Simulation summary

At the HSE12 level, Ni2 Sb2 Sr1 in I4/mmm shows a volume of 20.8 Å³/atom. According to HSE06, NiZrO3 in R-3 has a largest spin moment on one atom of 1.756 μB. According to PET-OMat-S (machine-learned potential), Heusler FeCo2Ga (-0.8% isotropic strain within the (001) plane) has an energy relative to the unstrained cell of 0.949 meV/atom and a mean in-plane stress, positive in tension of -1.607 GPa. According to PBEsol, Ca1 O4 Sn1 Zn2 in Pmm2 has a formation energy of -1.70 eV/atom. According to HSE06, ordered Ba0.5Ca0.5Mg2Bi2 in Cmmm has a computed band gap of 0.16 eV. According to HISS, TiMoReS6 in P3m1 (at 1 GPa) has a largest spin moment on one atom of 0.632 μB. At the revTPSS level, Hf2 Nb1 Se2 Te4 in P3m1 (+1.5% isotropic strain within the (0001) plane) shows a density of states within about 0.2 eV of the Fermi level of 0.413 states/eV per atom. When C20H12N4S4 (C2/c) is measured, the volume is 11.37 Å³/atom (293 K, diffraction). According to vdW-DF2, C20H12N4S4 in C2/c has a volume of 11.5 Å³/atom. At the r²SCAN level, Ir5 Ni1 Se8 in F-43m shows a density of 10.10 g/cm³, a mean distance to the nearest neighbour of 2.394 Å, a lattice constant a of 10.28 Å and a mean distance from the Ir site to its first shell of neighbours of 2.481 Å. At the PBEsol level, Mg1 Pb1 S2 Se2 Zn2 in Cm shows a formation energy of -0.72 eV/atom. At the r²SCAN level, B2 O6 Si1 Zn1 in R-3 shows a formation energy of -2.49 eV/atom. At the HSE06 level, Pd7 V1 in Fm-3m shows a net magnetic moment of 0.13 μB/atom. At the PBEsol level, CdHg4SeTe4 in Imm2 shows a lowest optical phonon at the zone centre (negative if imaginary) of 19.39 cm⁻¹. According to HSE06, Co1 Ni1 Ru4 Ta2 in P4/mmm (under uniaxial strain of -1% in the [001] direction) has a computed band gap of 0.00 eV. At the HSE06 level, Al2 Ga2 N1 Sb3 in P3m1 (fixed Ga2Al2NAs3 cell) shows a density of states within about 0.2 eV of the Fermi level of 0.079 states/eV per atom. According to r²SCAN, Sc2CoRh3Sn2 in Fmmm (+3% uniaxial strain along [100]) has a longest distance from Rh to its first shell of neighbours of 3.003 Å and a mean transverse strain of -1.052 %. According to PBEsol, Cu1 Ir1 Ru1 Zn1 in F-43m has a volume of 13.3 Å³/atom. At the GAM level, Al2 Co3 Cu1 in P3m1 (at a pressure of 4.5 GPa) (remark: doubtful) shows a volume of 12.0 Å³/atom. According to PBEsol, Ge1 S1 Se1 in I212121 (remark: doubtful) has a hole mass (harmonic mean over directions) of 0.481 m_e. According to PBEsol+DMFT, TaPdHg2 in P4/mmm has a computed band gap of 0.00 eV. According to r2SCAN+rVV10, Mg3 Ni3 P4 in P-43m (remark: doubtful: it includes the strain energy of another functional's geometry) has a formation energy of -0.46 eV/atom. When RbMnCl3 (phase not stated) is measured, the ordered moment is 4.2 μB (for Mn, 4.2 K, from (102) magnetic line, neutron diffraction). According to HSE06, RbMnCl3 in P4/mbm (spins up-up-down) has a largest spin moment on one atom of 4.579 μB and an energy relative to the parallel start of -19.16 meV per Mn atom. At the optB88-vdW level, Ga1 Sn2 Ti3 Zr3 in P-62m (remark: doubtful: it includes the strain energy of another functional's geometry) shows a formation energy of -0.44 eV/atom. At the HSE06+D3(BJ) level, Mo3 S3 Se2 Te1 in Cm (remark: doubtful: it includes the strain energy of another functional's geometry) shows a formation energy of -0.81 eV/atom.